* cubic Mn4Al13P4 (space group F-43m): PBE unit cell dimension a 10.74 Å
* KCuH3 (space group I4/mcm): PBEsol unit cell dimension a 5.660 Å, lattice parameter c 6.947 Å, mass per unit volume 3.154 g/cm³, min. K–1NN distance 2.684 Å, longest K–neighbour distance in the first coordination sphere 2.830 Å
* EuIr4C4 (space group P42/nmc): PBE+U unit cell dimension a 5.092 Å, lattice parameter c 10.51 Å
* orthorhombic PbSnPF (space group Amm2), at 4 GPa: PBEsol unit cell dimension a 3.739 Å, cell parameter along the b axis 3.697 Å, lattice parameter c 11.89 Å, mass per unit volume 7.592 g/cm³, mean nearest-neighbor separation 2.581 Å, min. P–1NN distance 2.470 Å
* monoclinic ordered Hf0.25Ti0.75O2 (space group C2/m), +2% isotropic strain within the (100) plane: PBEsol unit cell dimension a 9.047 Å, cell parameter along the b axis 6.165 Å, lattice parameter c 4.760 Å, mass per unit volume 5.630 g/cm³, mean nearest-neighbor separation 1.979 Å, min. Hf–1NN distance 2.075 Å
* rhombohedral Cs3Gd2Br9 (space group R-3c): PBE+U unit cell dimension a 14.03 Å, lattice parameter c 20.18 Å [lab value: a = 13.721, c = 19.39 Å (Cs3Tl2Cl9 type, Guinier powder diffraction)]
* monoclinic TaVO5 (space group Pm): r²SCAN unit cell dimension a 3.790 Å, cell parameter along the b axis 3.630 Å, lattice parameter c 6.449 Å, mass per unit volume 5.976 g/cm³, mean nearest-neighbor separation 1.810 Å, angle between the a and c axes of the conventional cell 102.4 degrees
* hexagonal MoP (space group P-6m2), at 1.5 GPa: PBEsol unit cell dimension a 3.201 Å, lattice parameter c 3.171 Å, mass per unit volume 7.489 g/cm³, mean nearest-neighbor separation 2.435 Å, min. P–1NN distance 2.435 Å, longest P–neighbour distance in the first coordination sphere 2.435 Å [lab value: MoP (P-6m2) at ambient pressure: density 7.34 g/cm³; MoP (WC type, P-6m2) at ambient pressure: a = 3.23, c = 3.2 Å]
* trigonal ordered Ga0.5Al0.5N (space group P3m1): PBE unit cell dimension a 3.174 Å, lattice parameter c 15.43 Å, mass per unit volume 4.615 g/cm³, mean nearest-neighbor separation 1.925 Å
* D022 TaAl3, under uniaxial strain of -1% in the [110] direction: PBEsol unit cell dimension a 3.812 Å, lattice parameter c 8.518 Å, mass per unit volume 7.029 g/cm³, mean nearest-neighbor separation 2.680 Å, min. Al–1NN distance 2.680 Å, longest Al–neighbour distance in the first coordination sphere 2.858 Å [lab value: unstrained TaAl3 (I4/mmm): density 7.02 g/cm³ (given as specific gravity); unstrained TaAl3 (D0_22 type, I4/mmm): a = 5.433 Å (larger face-centred cell)]
* trigonal Hf3SnS8 (space group P-3m1), +3% isotropic strain within the (0001) plane: PBE+D3(BJ) unit cell dimension a 3.723 Å, lattice parameter c 22.74 Å, mass per unit volume 5.538 g/cm³, mean nearest-neighbor separation 2.572 Å, min. S–1NN distance 2.563 Å, longest S–neighbour distance in the first coordination sphere 2.597 Å
* trigonal AuInTe2 (space group P3m1): PBEsol unit cell dimension a 4.542 Å, lattice parameter c 7.356 Å, mass per unit volume 7.165 g/cm³, mean nearest-neighbor separation 2.749 Å
* rhombohedral In2Ga2P3As (space group R3m), under uniaxial strain of +1% in the [0001] direction: r²SCAN unit cell dimension a 4.038 Å, lattice parameter c 40.33 Å, mass per unit volume 4.697 g/cm³, mean nearest-neighbor separation 2.461 Å, min. Ga–1NN distance 2.379 Å, longest Ga–neighbour distance in the first coordination sphere 2.454 Å
* TaNbCo6 (space group P-6m2), +1.2% biaxial strain in the (0001) plane: PBEsol unit cell dimension a 5.170 Å, lattice parameter c 4.075 Å, mass per unit volume 11.04 g/cm³, mean nearest-neighbor separation 2.477 Å, min. Nb–1NN distance 2.573 Å, longest Nb–neighbour distance in the first coordination sphere 2.586 Å
* trigonal HfMoSe4 (space group P-3m1), +0.75% isotropic strain within the (0001) plane: PBE+D3(BJ) unit cell dimension a 3.482 Å, lattice parameter c 25.26 Å, mass per unit volume 7.392 g/cm³, mean nearest-neighbor separation 2.610 Å, min. Mo–1NN distance 2.571 Å, longest Mo–neighbour distance in the first coordination sphere 2.575 Å
* trigonal Na2CoNiO4 (space group P-3m1): PBE unit cell dimension a 2.953 Å, lattice parameter c 10.53 Å, mass per unit volume 4.750 g/cm³, mean nearest-neighbor separation 2.070 Å
* trigonal W3VS7Se (space group P3m1), -2% isotropic strain within the (0001) plane: PBE+D3(BJ) unit cell dimension a 3.104 Å, lattice parameter c 24.23 Å, mass per unit volume 7.442 g/cm³, mean nearest-neighbor separation 2.389 Å, min. Se–1NN distance 2.517 Å, longest Se–neighbour distance in the first coordination sphere 2.517 Å
* orthorhombic Ta2O5 (space group Pmmn), under uniaxial strain of +1.5% in the [010] direction: PBEsol unit cell dimension a 3.813 Å, cell parameter along the b axis 13.21 Å, lattice parameter c 3.865 Å, mass per unit volume 7.537 g/cm³, mean nearest-neighbor separation 1.939 Å, min. Ta–1NN distance 1.914 Å [lab value: unstrained Ta2O5 (rhombic): density 8.2 g/cm³]
* orthorhombic CaVGe2O7 (space group Ama2): PBE+U unit cell dimension a 7.299 Å, cell parameter along the b axis 15.33 Å, lattice parameter c 5.508 Å
* rhombohedral NaYF4 (space group R-3m), at 7.5 GPa: LDA unit cell dimension a 3.763 Å, lattice parameter c 17.19 Å, mass per unit volume 4.439 g/cm³, mean nearest-neighbor separation 2.178 Å, min. F–1NN distance 2.091 Å, longest F–neighbour distance in the first coordination sphere 2.660 Å [lab value: NaYF4 (β, fluorite structure, Fm-3m) at ambient pressure: density 3.87 g/cm³ (298 K)]
* triclinic Li3MnB3O7 (space group P-1): PBE+U unit cell dimension a 3.326 Å, cell parameter along the b axis 8.716 Å, lattice parameter c 9.966 Å
* hexagonal SbTaBi2I2 (space group P-6m2): PBE+D3(BJ) unit cell dimension a 3.602 Å, lattice parameter c 15.18 Å, mass per unit volume 9.485 g/cm³, mean nearest-neighbor separation 3.075 Å
* orthorhombic Zn2CdS3 (space group Cmc2_1): r²SCAN unit cell dimension a 11.77 Å, cell parameter along the b axis 6.800 Å, lattice parameter c 6.396 Å, mass per unit volume 4.403 g/cm³, mean nearest-neighbor separation 2.370 Å
* tetragonal Ti2Ag (space group I4/mmm), under uniaxial strain of -1.5% in the [110] direction: LDA unit cell dimension a 2.836 Å, lattice parameter c 11.91 Å, mass per unit volume 7.058 g/cm³, mean nearest-neighbor separation 2.763 Å, min. Ti–1NN distance 2.726 Å, longest Ti–neighbour distance in the first coordination sphere 2.877 Å [lab value: unstrained Ti2Ag (MoSi2 type (C11b), I4/mmm): a = 2.96, c = 11.85 Å (converted to the accepted unit cell)]
* rhombohedral Pd4Ni3Cu6Ga (space group R3): PBE unit cell dimension a 11.10 Å, lattice parameter c 5.129 Å
* SnGeS4 (space group I-4): PBEsol unit cell dimension a 5.696 Å, lattice parameter c 9.406 Å, mass per unit volume 3.478 g/cm³, mean nearest-neighbor separation 2.256 Å, min. S–1NN distance 2.223 Å, longest S–neighbour distance in the first coordination sphere 2.418 Å
* tetragonal RbZn4As3 (space group P4/mmm): r²SCAN unit cell dimension a 4.146 Å, lattice parameter c 10.43 Å, mass per unit volume 5.297 g/cm³, mean nearest-neighbor separation 2.655 Å [lab value: a = 4.171, c = 10.355 Å (200 K, diffraction)]
* tetragonal Pb2AlNbO6 (space group P4/mmm), +1% isotropic strain within the (001) plane: LDA unit cell dimension a 3.954 Å, lattice parameter c 7.677 Å, mass per unit volume 8.720 g/cm³, mean nearest-neighbor separation 2.069 Å, min. Al–1NN distance 1.882 Å, longest Al–neighbour distance in the first coordination sphere 1.977 Å
* orthorhombic KBiZr2O6 (space group Pmm2), under uniaxial strain of +2.4% in the [010] direction: PBE unit cell dimension a 4.122 Å, cell parameter along the b axis 8.617 Å, lattice parameter c 4.213 Å, mass per unit volume 5.844 g/cm³, mean nearest-neighbor separation 2.168 Å, min. Zr–1NN distance 1.990 Å
* fluorite-type CoSi2 (space group Fm-3m): PBEsol unit cell dimension a 5.313 Å, mass per unit volume 5.099 g/cm³, mean nearest-neighbor separation 2.300 Å [lab value: a = 5.36 Å (fluorite, 298 K), density 4.95 g/cm³ (cubic)]
* trigonal Li5In4 (space group P-3m1): r²SCAN unit cell dimension a 4.744 Å, lattice parameter c 8.846 Å, mass per unit volume 4.757 g/cm³, mean nearest-neighbor separation 2.879 Å, min. In–1NN distance 2.842 Å, longest In–neighbour distance in the first coordination sphere 3.504 Å
* orthorhombic CuGaPCl (space group I2_12_12_1), -1% isotropic strain within the (001) plane: PBE unit cell dimension a 5.593 Å, cell parameter along the b axis 5.731 Å, lattice parameter c 10.79 Å, mass per unit volume 3.833 g/cm³, mean nearest-neighbor separation 2.318 Å, min. P–1NN distance 2.213 Å